Computed values

According to DFT-PBEsol, FeMnPt3Ni (P4mm) (remark: not the ground state) has a length of lattice vector a of 2.710 Å, a c of 10.93 Å, a crystal density of 15.61 g/cc, a mean nearest-neighbour distance of 2.634 Å, a shortest center-to-vertex distance in the Fe coordination polyhedron of 2.631 Å and a distance from Fe to its farthest first-shell neighbor of 2.710 Å. At the DFT-PBEsol level, Sc2MnZn (Cmmm) (spins 120° spiral) shows a length of lattice vector a of 4.502 Å, a lattice constant b of 4.513 Å, a c of 6.608 Å, a crystal density of 5.200 g/cc and a mean nearest-neighbour distance of 2.752 Å. At the DFT-r2SCAN level, Y9Al3SO2 (P-3m1) (-0.75% uniaxial strain along [0001]) shows a length of lattice vector a of 6.873 Å, a c of 8.340 Å, a crystal density of 4.599 g/cc, a mean nearest-neighbour distance of 2.586 Å, a shortest center-to-vertex distance in the Al coordination polyhedron of 3.400 Å and a distance from Al to its farthest first-shell neighbor of 3.439 Å. At the DFT-r2SCAN level, ZrTiPd2Si4 (Pm) (+1.5% biaxial strain in the (001) plane) shows a length of lattice vector a of 4.919 Å, a lattice constant b of 3.763 Å, a c of 6.799 Å, a crystal density of 6.126 g/cc, a mean nearest-neighbour distance of 2.498 Å and a shortest center-to-vertex distance in the Ti coordination polyhedron of 2.512 Å. At the DFT-r2SCAN level, Y3InN2 (P63/mmc) (at 16 GPa) shows a length of lattice vector a of 3.370 Å, a c of 20.58 Å, a crystal density of 6.719 g/cc, a mean nearest-neighbour distance of 2.470 Å, a shortest center-to-vertex distance in the N coordination polyhedron of 2.318 Å and a distance from N to its farthest first-shell neighbor of 2.407 Å. At the DFT-r2SCAN level, KAgCl3 (R-3c) (started as R-3c) shows a length of lattice vector a of 7.159 Å, a c of 17.27 Å, a crystal density of 3.292 g/cc, a mean nearest-neighbour distance of 2.684 Å and a smallest separation between any silver atom and another atom of 2.538 Å. At the DFT-r2SCAN level, Ca2La2Pd2CuAg (Cm) (at 1.5 GPa) shows a length of lattice vector a of 7.993 Å, a lattice constant b of 8.863 Å, a c of 5.913 Å, a crystal density of 6.253 g/cc, a mean nearest-neighbour distance of 2.893 Å and a shortest center-to-vertex distance in the Ca coordination polyhedron of 3.036 Å. At the DFT-r2SCAN level, CsRbIn2Br4 (C2) (C2 order with 100% unlike pairs) shows a length of lattice vector a of 10.35 Å, a lattice constant b of 9.361 Å, a c of 8.207 Å, a crystal density of 3.922 g/cc and a mean nearest-neighbour distance of 3.088 Å. In experiments on C4H10Cl2N10Zn (C2/c), a = 13.358, b = 9.694, c = 10.999 Å (single crystal, 120 K, single-crystal X-ray diffraction, on the paper's own axes). According to HSE06+D3, C4H10Cl2N10Zn (C2/c) (+3.6% biaxial strain in the (001) plane) has a length of lattice vector a of 13.90 Å, a lattice constant b of 10.08 Å, a c of 10.87 Å, a crystal density of 1.774 g/cc, a mean nearest-neighbour distance of 1.248 Å and a shortest center-to-vertex distance in the Cl coordination polyhedron of 2.276 Å. According to HSE06+D3, Ga5Al3TeSe7 (P3m1) has a length of lattice vector a of 3.793 Å, a c of 33.30 Å, a crystal density of 4.442 g/cc, a mean nearest-neighbour distance of 2.468 Å, a shortest center-to-vertex distance in the Se coordination polyhedron of 2.454 Å and a distance from Se to its farthest first-shell neighbor of 2.468 Å. As measured, C7H12Cl6N6O6 (C2) has a = 17.865, b = 8.465, c = 6.117 Å (single crystal, 295 K, single-crystal X-ray diffraction, on the paper's own axes). According to r²SCAN+D3(BJ), C7H12Cl6N6O6 (C2) (at 1 GPa) has a length of lattice vector a of 16.77 Å, a lattice constant b of 8.450 Å, a c of 5.845 Å, a crystal density of 1.977 g/cc, a mean nearest-neighbour distance of 1.236 Å and a shortest center-to-vertex distance in the C coordination polyhedron of 1.237 Å. At the rev-vdW-DF2 level, CoCl3 (cobalt trichloride) (R-3) shows a length of lattice vector a of 5.726 Å, a crystal density of 3.464 g/cc and a mean nearest-neighbour distance of 2.239 Å. According to DFT-r2SCAN, BaMgAgGa (R3m) (at 3 GPa) has a length of lattice vector a of 4.643 Å, a c of 16.97 Å, a crystal density of 5.332 g/cc, a mean nearest-neighbour distance of 2.854 Å, a shortest center-to-vertex distance in the Ag coordination polyhedron of 2.714 Å and a distance from Ag to its farthest first-shell neighbor of 2.862 Å. In experiments on C5H12Cl2N2Pd (P212121), a = 7.213, b = 10.595, c = 11.664 Å (150 K, diffraction, on the paper's own axes). At the r²SCAN+rVV10 level, C5H12Cl2N2Pd (P212121) (at 4.5 GPa) shows a length of lattice vector a of 6.757 Å, a lattice constant b of 9.238 Å, a crystal density of 2.567 g/cc, a mean nearest-neighbour distance of 1.221 Å, a shortest center-to-vertex distance in the Cl coordination polyhedron of 2.157 Å and a distance from Cl to its farthest first-shell neighbor of 2.740 Å. At the DFT-r2SCAN level, Sc4P3S (Cmmm) (+1.6% biaxial strain in the (100) plane) shows a length of lattice vector a of 7.423 Å, a lattice constant b of 10.75 Å, a c of 3.799 Å, a crystal density of 3.339 g/cc, a mean nearest-neighbour distance of 2.649 Å and a shortest center-to-vertex distance in the Sc coordination polyhedron of 2.629 Å. At the DFT-r2SCAN level, Al9In3N2 (P-3m1) shows a length of lattice vector a of 6.097 Å, a c of 7.541 Å, a crystal density of 4.208 g/cc and a mean nearest-neighbour distance of 2.431 Å.